formula & symmetry & system & theory & remark & V/N [Å³/atom] & expt. \\
\hline
AgAuMg$_{2}$Ba & No. 42 & - & LDA & - & 24 & - \\
wurtzite zinc telluride & No. 186 & - & LDA & - & 27 & volume 27.59 Å³/atom (diffraction) \\
InZnY$_{2}$ & No. 38 & - & r2SCAN+SOC & - & 26 & - \\
C54-titanium disilicide & - & - & optB88-vdW & - & 14 & volume 14.14 Å³/atom (diffraction) \\
gallium orthovanadate & No. 227 & - & r²SCAN & - & 11 & - \\
TlAgSiSe$_{4}$ & No. 82 & - & r²SCAN & - & 27 & - \\
chlorine monofluoride & No. 14 & - & PET-OMat-S+D3(BJ) (machine-learned potential) & doubtful: it relaxed to a cell whose proportions differ from the given one's by over 8% & 19 & - \\
Sr2CP2ClBr & Cm & - & HSE06 & - & 28 & - \\
AgMgCa$_{4}$ & No. 123 & - & AM05 & - & 32 & - \\
CuAu-ordered AlGaN$_{2}$ & No. 115 & pressurized to 7.5 GPa & PET-MAD-S 1.6 (machine-learned potential) & - & 11 & - \\
WTiP$_{2}$ & No. 164 & - & PBEsol & - & 14 & - \\
Ti$_{3}$W$_{5}$ & No. 115 & - & PBEsol & - & 16 & - \\
Al$_{2}$GaP$_{3}$ & No. 71 & - & PBEsol & - & 16 & - \\
strontium pernitride & No. 139 & - & PET-OMAD-S (machine-learned potential) & - & 15 & - \\
InGa3AsBi3 & Amm2 & +0.5% biaxial strain in the (001) plane & r²SCAN & - & 31 & - \\
Ga$_{2}$CaAs$_{2}$O$_{7}$ & No. 155 & - & PBEsol & - & 15 & - \\